PBEsol predicts that NiV₄S₈ (C2/m, no. 12) (remark: the magnetic order is undecided) has a site magnetic moment (max.) of 0.37 μB, a saturation magnetisation μ_0M_s of 0.08 T, an absolute spin polarisation at the Fermi level of 9 % and an energy of the lowest non-ferromagnetic order relative to the ferromagnetic state of 3 meV per magnetic atom.
r²SCAN gives Ba₂SrFe₂O₆ (I4/mmm, no. 139) a site magnetic moment (max.) of 3.60 μB, a saturation magnetisation μ_0M_s of 0.00 T and an energy of the lowest non-ferromagnetic order relative to the ferromagnetic state of -244.4 meV per magnetic atom.
r²SCAN predicts that TaMn₄Ni (P4/mmm, no. 123) has a magnetic moment of 0.0 μB/atom.
PBE0 predicts that calcite-type aluminum orthoborate (R3̄c, no. 167) has a cell volume per atom of 8 A^3/atom. In experiments on it, the volume is 7.91 Å³/atom (diffraction).
r²SCAN gives Rb₃Ni₄F₁₂ (P4/mmm, no. 123) an E_f of -2.4 eV/atom.
HSE06, on r2SCAN's cells gives CaP₃ (calcium triphosphide) (P1̄, no. 2) a HSE06 gap pressure coefficient ∂E_g/∂p of -75.2 meV per GPa.
r2SCAN+rVV10 predicts that V2WO6 (P-31m) has a cell volume per atom of 10 A^3/atom. In the lab, V2WO6 (P42/mnm) shows a volume of 10.54 Å³/atom (diffraction).
HSE06 predicts that NaBiGe₂O₆ (R3, no. 146) has a theoretical energy gap of 2.8 eV.